Computed values

## monoclinic Na$_{4}$Be$_{7}$P$_{6}$ (#5)
DFT-PBE results
volume per atom: 15 A^3/atom

## monoclinic Na$_{5}$OsO$_{6}$ (#12)
DFT-r2SCAN results
maximum on-site magnetic moment: 0.42 Bohr magnetons
saturation magnetic polarisation J$_{s}$: 0.08 T
modulus of the electron spin polarization P(E$_{F}$): 100 %
energy of the lowest non-ferromagnetic order relative to the ferromagnetic state: 3 meV per magnetic atom

## rhombohedral Co$_{3}$Mn$_{4}$O$_{8}$ (#166)
r2SCAN+U results
total magnetic moment per atom: 0.6 Bohr magnetons per atom

## tetragonal LiAgF$_{4}$ (#140)
DFT-HSE06 results
calculated lowest direct bandgap: 3.22 eV

## trigonal Cs$_{3}$Sn$_{2}$O$_{3}$Br (#164)
r2SCAN+rVV10 results
total magnetic moment per atom: 0.0 Bohr magnetons per atom

## NiReF6 (Fm-3m)
r2SCAN+U results
mass density: 4.86 g/cc

## hexagonal La$_{3}$CrAs$_{5}$ (#193)
DFT-PBE results
total magnetic moment per atom: 0.0 Bohr magnetons per atom

## M-europium tantalate
the Hubbard-I limit (on PBEsol, with multiplets scaled to measurement) results
E$_{CT}$ (VB → 4f): 3.48 eV
valency of the lanthanide ion within Hubbard-I: 3